We ran DFT-r2SCAN on Nb_Cr in C40 CrSi₂ in P6₂22 (1 in 9) and found that its substitution energy is 0.03 eV.
When Hf₃MoW₂N₆ in P6̄2m is calculated with rSCAN, the density of states N(E) averaged over approximately EF ± 0.4 eV is 0.350 states/eV per atom.
When V_As× (site 1 of 6) in GaAl₂As₃ in Cm (36-atom cell) is calculated with B3LYP (remark: doubtful), the net spin magnetization integrated over the cell is 0.500 μB and the maximum site-projected spin moment is 0.063 μB.
When a sheet of AlOF in Pmmn (3 layers) is calculated with r2SCAN+D4, the electron affinity (EA) is 1.95 eV.
We ran DFT-PBEsol on V_B× (site 1 of 2) in MgScB₄ in Pmmm (24-atom cell, from the pure elements) and found that its E_form is 3.31 eV.
We ran DFT (LDA) on the (101) surface of FeMn in P4/mmm (7.9 Å film) (remark: doubtful) and found that its E_vac − EF is 5.04 eV.
We ran revPBE on HfTiO₄ in P2₁2₁2 and found that its theoretical Eg is 2.72 eV. In experiments on HfTiO4 (orthorhombic, Pbcn), the optical gap is 3.42 eV (film, as deposited, indirect allowed transition, XPS Hf:Ti 0.48:0.52, optical absorption).
We ran PET-OMAD-S (machine-learned potential) on N_C× in Zr₄C₃N in Pm3̄m (32-atom cell, from the pure elements) and found that its E_form is -2.24 eV.
When the (100) surface plane of t-ZrO₂ (7.2 Å film) is calculated with DFT-PBE, the ionization potential (IP) is 5.99 eV.
When the (100) surface of PdSeS in Pca21 (5.8 Å film) is calculated with DFT-PBEsol, the γ_surf is 0.42 J m-2.
We ran DFT-HSE06 on the (110) surface plane of half-Heusler ScPdSb in F4̄3m (6.7 Å film) (remark: doubtful: the step to a band edge, which was taken from another method's bands, may not hold here) and found that its theoretical Eg is 0.00 eV. In the lab, bulk ScPdSb (F-43m) shows a band gap of 0.23 eV.
We ran DFT-r2SCAN on Cd₃Hg₂S₃Se₂ in R3m and found that its ΔHf is -0.57 eV/atom.
When CaAu₂Si₂ in Fmmm is calculated with DFT-PBEsol, the density of states N(E) averaged over approximately EF ± 0.4 eV is 0.295 states/eV per atom.
When Ga_Pt (next to 1 Ge, 2 Ir, 2 Pt and 5 Si) in IrPt₃GeSi₃ in Pm (16.7% Ga) is calculated with revPBE, the density of states N(E) averaged over approximately EF ± 0.4 eV is 0.288 states/eV per atom.
We ran PET-OMat-S (machine-learned potential) on a sheet of CuScAsCl in R3m (1 layer) (remark: doubtful: it includes the strain energy of another functional's geometry) and found that its ΔHf is -0.75 eV/atom.
We ran HSE06@PBE on the (101̄0) surface plane of InGaS₃ in R32 (5.5 Å film) and found that its ionization potential (IP) is 7.12 eV.
When GeSiO₄ in C222₁ is calculated with HSE03, the theoretical Eg is 6.16 eV.
We ran PET-OMat-S+D3(BJ) (machine-learned potential) on Sn₄Se₅S₃ in Cm and found that its volume per atom is 24.7 Å^3/atom.
When a sheet of NbBiCl in P3m1 (3 layers) is calculated with DFT (LDA) (remark: doubtful: the differences between the cells may be largely numerical noise or rounding), the density of states N(E) averaged over approximately EF ± 0.2 eV is 0.570 states/eV per atom.
We ran HSE06@PBE on W₄S₅Se₃ in Cm and found that its theoretical maximum gap around the Fermi energy is 1.426 eV and its theoretical electronic gap between occupied and empty levels is 1.426 eV.
When vanadium at the W position in WMoS₄ in P6̄m2 (1 in 4) is calculated with PBE+D3(BJ), the substitution energy is -0.12 eV.
We ran DFT-HSE06 on Liᵢ× in WMoSe₂Te₂ in P6̄m2 (24-atom cell) (remark: doubtful) and found that its net spin magnetization integrated over the cell is 1 μB.
We ran PBE+D3(BJ) on MoPI in P6₃mc and found that its c33 is 151.3 GPa and its c44 is 44.80 GPa.
We ran DFT-PBE on TiV3O8 in Immm and found that its volume per atom is 10.1 Å^3/atom.